DFT results

- monoclinic Mo$_2$ReSnS$_8$ (molybdenum rhenium tin sulfide) [Pm]: HSE06+D3(BJ) theoretical band gap E$_g$ 0.00 eV
- orthorhombic tin(II) selenide [Pnma], +3.6% shear, axes [100] and [010]: DD-RSH-CAM theoretical band gap E$_g$ 0.96 eV; vs experimental value: unstrained SnSe (orthorhombic GeSe-type, Pnma): band gap = 0.92 eV
- orthorhombic Zn$_3$STe$_2$ [Imm2]: LDA theoretical minimum direct band gap 0.921 eV
- A15 Cr$_3$Ir, +3% biaxial strain parallel to (001): PET-OMat-S (machine-learned potential) volume per atom 13.1 Å³ per atom; vs experimental value: unstrained Cr3Ir (Pm-3n): volume = 12.71 Å³/atom (diffraction)
- rhombohedral TiSn$_3$S$_7$Se [R3m], [0001] axis strained uniaxially by -1%: HSE06 theoretical minimum direct band gap 1.343 eV, strain energy 0.660 meV per atom, uniaxial stress (+ tensile, − compressive) -0.827 GPa
- tetragonal Cr-Pd-Ag compound CrPd$_9$Ag$_2$ [P4/mmm], FM ordering: PBEsol volume per atom 14.7 Å³ per atom
- Ta3WCo8 [R3m], spins ferromagnetic: r2SCAN net spin moment 1.11 μ_B/atom
- tetragonal Li-Zr-Ni-In compound LiZrNiIn [P4/nmm]: MACE-MPA-0 (machine-learned potential) ΔH$_f$ -0.21 eV/atom
- AgAlS2 [P42/m]: HSE06 volume per atom 30.5 Å³ per atom; vs experimental value: AgAlS2 (P3m1): volume = 18.14 Å³/atom (diffraction)
- cubic LaMn$_7$O$_{12}$ (lanthanum manganese oxide) [Im$\bar{3}$]: MACE-MPA-0 (machine-learned potential) volume per atom 10.9 Å³ per atom
- rhombohedral Ca-Rh-Zn compound Ca$_2$Rh$_3$Zn [R$\bar{3}$m], [0001] axis strained uniaxially by +1%: SOGGA theoretical band gap E$_g$ 0.00 eV
- tetragonal Mg-Mo-Ni-Rh compound Mg$_2$Mo$_4$NiRh$_5$ [I4/mmm]: LDA (VWN) electronic density of states near the Fermi level (within about 0.4 eV) 0.687 states/eV per atom
- hexagonal BaHSeI [P6$_3$mc]: SevenNet-0 (machine-learned potential) bulk elastic modulus 15 GPa
- triclinic In$_2$SnGeTe$_4$ [P$\bar{1}$], atomic ordering with P2/m symmetry: PBEsol electronic density of states near the Fermi level (within about 0.4 eV) 0.407 states/eV per atom
- Al5As4Sb [Imm2], +3.6% biaxial strain in the (001) plane: r2SCAN50 theoretical minimum direct band gap 3.667 eV
- tetragonal Hf-Co-Ga compound HfCo$_2$Ga [P4/mmm]: PBEsol volume per atom 13.2 Å³ per atom